DFT results

Calculations on trigonal ZrPt3TeSe7 [P3m1, no. 156] with rev-vdW-DF2 yield a volume per atom of 22.5 Å³ per atom.
Calculations on SrCd2Cl6 [C2/m] with DFT (LDA) yield a volume per atom of 26.3 Å³ per atom.
With MACE-MPA-0 (machine-learned potential), we obtain for cubic Cr7Si [Pm-3, no. 200] a volume per atom of 11.6 Å³ per atom.
Calculations on rhombohedral GaCu6 [R-3m, no. 166] with MACE-MPA-0 (machine-learned potential) yield a volume per atom of 12.5 Å³ per atom.
Calculations on triclinic C2H8ClN5O [P-1, no. 2] (uniaxial strain ε = -1.5% along [001]) with rVV10 yield a volume per atom of 9.5 Å³ per atom. Measurements on unstrained C2H8ClN5O (P-1) find a volume of 9.67 Å³/atom (120 K, diffraction).
With DFT (PBEsol), we obtain for chalcopyrite cadmium germanium diarsenide [I-42d, no. 122] a volume per atom of 25.0 Å³ per atom.
With CHGNet 0.3.0 (machine-learned potential), we obtain for rhombohedral GaNiSi2O6 [R3, no. 146] a volume per atom of 8.8 Å³ per atom.
Calculations on TaCuTe2 [P21/m] with DFT (PBEsol) yield a volume per atom of 21.5 Å³ per atom.
Calculations on hexagonal InB5N4P2 [P-6m2, no. 187] with r²SCAN+rVV10 yield a volume per atom of 13.9 Å³ per atom.
Calculations on rhombohedral ZrHf2N2 [R3m, no. 160] with PET-OMat-S (machine-learned potential) yield a volume per atom of 14.2 Å³ per atom.
With DFT (PBEsol), we obtain for rhombohedral Ga4Pd2Sc [R-3m, no. 166] (uniaxial strain ε = +1% along [11-20]) a volume per atom of 16.4 Å³ per atom.
With rev-vdW-DF2, we obtain for TlHO [P-1] a volume per atom of 17.1 Å³ per atom.